DFT results

We ran AM05 on RuPtAgGa [F-43m] (on the lattice of RuPtAgAl) and found that its density of states within about 0.2 eV of the Fermi level is 0.922 states/eV per atom and its mean Fermi velocity is 3.373 10⁵ m/s.
When cubic InPtLi₂ [F4̄3m] is calculated with r²SCAN, the density of states within about 0.2 eV of the Fermi level is 0.339 states/eV per atom and the mean Fermi velocity is 9.217 10⁵ m/s.
When hcp Sc [P6₃/mmc] (-1.5% [0001] uniaxial strain) is calculated with r²SCAN, the density of states within about 0.2 eV of the Fermi level is 1.864 states/eV per atom, the mean Fermi velocity is 2.462 10⁵ m/s, the Drude plasma energy (mean over directions) is 3.871 eV, the Drude plasma energy (in the basal plane) is 3.189 eV, the Drude plasma energy (along c) is 4.962 eV and the resistivity times mean free path, ρλ (mean over directions) is 9.066 10⁻¹⁶ Ω m².
We ran GGA-PBEsol on Nb3W3Al2 [R32] and found that its density of states within about 0.2 eV of the Fermi level is 0.926 states/eV per atom, its shear modulus (Hill average) is 99.08 GPa, its Young's modulus (Hill average) is 257.6 GPa, its elastic constant C11 is 341.6 GPa, its elastic constant C12 is 137.9 GPa and its elastic constant C13 is 164.4 GPa.
When tetragonal HfH₂ is calculated with GGA-PBE, the density of states within about 0.2 eV of the Fermi level is 0.169 states/eV per atom, the mean Fermi velocity is 5.012 10⁵ m/s, the Drude plasma energy (mean over directions) is 4.057 eV, the Drude plasma energy (in the basal plane) is 4.019 eV, the Drude plasma energy (along c) is 4.131 eV and the resistivity times mean free path, ρλ (mean over directions) is 18.66 10⁻¹⁶ Ω m².
When hcp Mg [P63/mmc] (at 1 GPa) is calculated with LAK (remark: doubtful), the density of states within about 0.2 eV of the Fermi level is 0.309 states/eV per atom.
We ran PW91 on cubic Ga₂CuCo [Fm3̄m] (fixed CoCuAl₂ cell) and found that its density of states within about 0.2 eV of the Fermi level is 0.503 states/eV per atom, its mean Fermi velocity is 5.860 10⁵ m/s and its largest spin moment on one atom is 0.000 μB.
When W [Im-3m] (-2% biaxial strain in the (001) plane) is calculated with r²SCAN, the density of states within about 0.2 eV of the Fermi level is 0.406 states/eV per atom, the mean Fermi velocity is 8.777 10⁵ m/s, the Drude plasma energy (mean over directions) is 7.771 eV, the Drude plasma energy (in the basal plane) is 7.863 eV, the Drude plasma energy (along c) is 7.582 eV and the resistivity times mean free path, ρλ (mean over directions) is 8.342 10⁻¹⁶ Ω m². Measurements on W (Im-3m) find a product of resistivity and mean free path of 10.1 10⁻¹⁶ Ω m² (film, by Fuchs' model, Fuchs-Sondheimer fit of resistivity against thickness). Measurements on unstrained W (Im-3m) find a plasma energy of 6.41 eV (Drude fit by eye to infrared optical constants), a plasma energy of 6.2 eV (295 K, Drude fit) and a plasma energy of 6.4 eV.
We ran GGA-PBEsol on tetragonal InPt₅P [P4/mmm] and found that its density of states within about 0.2 eV of the Fermi level is 0.181 states/eV per atom, its shear modulus (Hill average) is 68.67 GPa, its Young's modulus (Hill average) is 187.8 GPa, its elastic constant C11 is 310.9 GPa, its elastic constant C12 is 235.3 GPa and its elastic constant C13 is 168.7 GPa.
When hexagonal SrSi₂ [P6/mmm] (fixed SrGa₂ cell) is calculated with GGA-PBE, the density of states within about 0.2 eV of the Fermi level is 0.576 states/eV per atom and the mean Fermi velocity is 6.377 10⁵ m/s.
We ran PBE+SOC on kotulskite (PdTe) [P63/mmc] and found that its density of states within about 0.2 eV of the Fermi level is 0.502 states/eV per atom and its mean Fermi velocity is 5.556 10⁵ m/s.
When hexagonal CuIr [P6̄m2] is calculated with r²SCAN, the density of states within about 0.2 eV of the Fermi level is 1.158 states/eV per atom, the mean Fermi velocity is 3.092 10⁵ m/s, the shear modulus (Hill average) is 90.88 GPa, the Young's modulus (Hill average) is 244.0 GPa, the elastic constant C11 is 451.3 GPa and the elastic constant C12 is 222.0 GPa.